## triclinic C10H10BrNS (#2)
r²SCAN+rVV10 results
atomic volume: 10.7 Å3/atom
experiment: volume = 11.04 Å³/atom (153 K, diffraction)

## monoclinic Ni5IrSe12 (#12)
r²SCAN+rVV10 results
atomic volume: 19.1 Å3/atom

## monoclinic GdAsO3 (#14)
r2SCAN results
atomic volume: 13.0 Å3/atom

## monoclinic Pt3AuB (#12)
r2SCAN results
atomic volume: 14.6 Å3/atom